DFT results

Formula, Space group, System, Theory, Remark, Result, expt.
wurtzite AlN, P63mc, -, DFT (LDA), -, volume per atom 10.3 Å³ per atom, volume 10.43 Å³/atom (diffraction)
ordered Na0.5Li0.5BO2, "I-4, #82", under uniaxial strain of -1.2% in the [110] direction, HSE06@PBE, -, calculated energy band gap 8.56 eV, -
CuZrSi2, "P4/nmm, #129", -1% isotropic strain within the (001) plane, AM05, -, electronic DOS in a window of about ±0.2 eV centered on the Fermi energy 0.396 states/eV per atom; elastic strain energy 2.510 meV/atom; mean in-plane stress σ_∥ (positive = tensile) -2.618 GPa, -
CuLiSb, "P63mc, #186", -, PET-OMAD-S (machine-learned potential), -, polycrystalline shear modulus in the Voigt-Reuss-Hill approximation 24.16 GPa; E_VRH 64.63 GPa; elastic stiffness constant C11 114.5 GPa; elastic stiffness constant C12 53.65 GPa; elastic stiffness constant C13 45.54 GPa; elastic stiffness constant C33 86.39 GPa, -
ordered InSe0.75S0.25, "Pm, #6", -, DFT (LDA), -, formation enthalpy -0.50 eV/atom, -
IrPt3Ge2Si2, "Pm, #6", +1.5% isotropic strain within the (010) plane, DFT (PBEsol), -, electronic DOS in a window of about ±0.2 eV centered on the Fermi energy 0.253 states/eV per atom; elastic strain energy 4.511 meV/atom; mean in-plane stress σ_∥ (positive = tensile) 3.224 GPa, -
PbSi3Ge4, "Amm2, #38", -, LAK, -, formation enthalpy 0.18 eV/atom, -
CoCl2 (cobalt dichloride), -, two-dimensional structure, PW91, -, lowest ω_opt(Γ) (< 0 if imaginary) 153.4 cm-1, -
Sn2ReMoTe8, "P3m1, #156", -, rev-vdW-DF2, -, formation enthalpy 0.03 eV/atom, -
TaMoRuCo, Pmmm, -, DFT (PBE), -, electronic DOS in a window of about ±0.2 eV centered on the Fermi energy 1.028 states/eV per atom; average electron speed at the Fermi level 4.510 10⁵ m/s, -
YGa2InN4, P2/m, -, DFT (PBEsol), -, volume per atom 11.4 Å³ per atom, -
Fe4Co, R-3m, -, DFT (PBEsol), doubtful: it includes the strain energy of another functional's geometry, formation enthalpy 0.00 eV/atom, -
ferroelectric LN, "R3c, #161", -, SevenNet-0+D3(BJ) (machine-learned potential), -, formation enthalpy -2.55 eV/atom, "formation enthalpy -1342 kJ/mol, or -2.782 eV/atom (rhombohedral, powder, 298 K, oxide melt solution calorimetry with thermochemical cycle)"
ordered GaP0.25As0.25Sb0.5, "Cm, #8", +0.8% isotropic strain within the (001) plane, PW91, -, volume per atom 26.1 Å³ per atom, -
GeV7C7Sn, "P3m1, #156", -, DFT (PBEsol), -, calculated energy band gap 0.00 eV, -
MoZr3C4, "C2/m, #12", under uniaxial strain of +1.5% in the [001] direction, DFT (PBEsol), -, calculated energy band gap 0.00 eV, -
Co2Ti2Ba2As4O, "I4/mmm, #139", -1.2% isotropic strain within the (001) plane, DFT (PBE), -, electronic DOS in a window of about ±0.4 eV centered on the Fermi energy 0.643 states/eV per atom; spin polarisation of the electronic states near the Fermi level 8.05 %; maximum spin magnetic moment on a single atom 0.458 Bohr magnetons; elastic strain energy 2.893 meV/atom; mean in-plane stress σ_∥ (positive = tensile) -1.998 GPa, -
In2NBr, P-6m2, -, DFT (LDA), -, formation enthalpy -0.19 eV/atom, -
HgBe3S2Se2, Pmm2, -, DFT (PBEsol), doubtful, reciprocal of the direction-averaged inverse hole effective mass 0.626 m_e, -
WMoGe2Si2, Cm, -, PET-OMat-S (machine-learned potential), -, bulk modulus B 182 GPa, -
ScGaO3, R32, at 8 GPa, DFT (PBEsol), -, volume per atom 10.3 Å³ per atom, -
4H-silicon carbide, -, "(10-10)-plane biaxial strain: -1.5%, cell clamped out of plane", DFT (PBE), -, reciprocal of the direction-averaged inverse hole effective mass 0.600 m_e, "unstrained SiC (4H, P63mc): hole mass 1 m_e (300 K)"
TiNi3Al8, C222, -, EAM (force field), doubtful: it relaxed to a cell whose proportions differ from the given one's by over 8%; without LO-TO splitting, highest-frequency Γ mode without LO–TO splitting 342 cm-1, -
CoFeB2, "Pmn21, #31", "[010] axis strained by +3%, remaining dimensions unchanged", CHGNet 0.3.0 (machine-learned potential), -, elastic strain energy 6.229 meV/atom; uniaxial stress (tension positive) 7.948 GPa, -